Q: What does r²SCAN give for HfZrTi2N4 (P4mm, tetragonal)?
A: The volume is 11 Å³/atom.

Task: estimate the GGA-PBEsol result for zinc-blende GaSb (F-43m) (at 1 GPa).
Answer: volume 28 Å³/atom

Experiment gives Zr (P63/mmc) a volume of 23.28 Å³/atom (diffraction).
Task: estimate the GGA-PBEsol result for alpha-Zr (P63/mmc).
Answer: volume 22 Å³/atom

In the lab, unstrained SiC (F-43m) shows a volume of 10.35 Å³/atom (diffraction).
Q: What does LDA give for 3C-SiC (F-43m) (+1% uniaxial strain along [110])?
A: The volume is 10 Å³/atom.

Q: What does PBEsol+D3(BJ) give for GaAl2P2As (P3m1, trigonal) (+3% biaxial strain in the (0001) plane)?
A: The volume is 22 Å³/atom.

Experimentally, unstrained Cs2SnCl6 (Fm-3m) has a volume of 30.77 Å³/atom (diffraction).
Q: What does GGA-PBEsol give for vacancy-ordered double perovskite Cs2SnCl6 (Fm-3m, cubic) (+0.5% biaxial strain in the (001) plane)?
A: The volume is 31 Å³/atom.

Measurements on Na2Te (Fm-3m) find a volume of 32.42 Å³/atom (diffraction).
Q: What does PW91 give for antifluorite Na2Te?
A: The volume is 33 Å³/atom.

Measurements on Cs2AgBiCl6 (Fm-3m) find a volume of 31.43 Å³/atom (293 K, diffraction).
Q: What does PET-OMat-S+D3(BJ) (machine-learned potential) give for Cs2AgBiCl6 double perovskite?
A: The volume is 31 Å³/atom.

In the lab, NaRhO2 (R-3m) shows a volume of 10.75 Å³/atom (diffraction).
Task: estimate the PET-OMAD-S (machine-learned potential) result for O3-NaRhO2 (R-3m).
Answer: volume 11 Å³/atom

Task: estimate the GGA-PBEsol result for InAlPAs (P3m1) (+1.5% biaxial strain in the (0001) plane).
Answer: volume 25 Å³/atom

As measured, GaP (F-43m) has a volume of 20.24 Å³/atom (diffraction).
Task: estimate the SevenNet-0 (machine-learned potential) result for zinc-blende GaP (F-43m, cubic).
Answer: volume 21 Å³/atom

Q: What does GGA-PBEsol give for Sr2CaN2 (I4/mmm, tetragonal)?
A: The volume is 22 Å³/atom.

In the lab, ReO3 (Pm-3m) shows a volume of 13.02 Å³/atom (diffraction).
Task: estimate the GGA-PBE result for cubic ReO3.
Answer: volume 14 Å³/atom

In the lab, unstrained InP (F-43m) shows a volume of 25.03 Å³/atom (diffraction).
Q: What does GGA-PBEsol give for ZB InP (+1.2% uniaxial strain along [110])?
A: The volume is 25 Å³/atom.

Task: estimate the GGA-PBEsol result for HfWAlC (P-6m2, hexagonal).
Answer: volume 14 Å³/atom

Q: What does MACE-MPA-0 (machine-learned potential) give for Al3Ag (P4/mmm)?
A: The volume is 17 Å³/atom.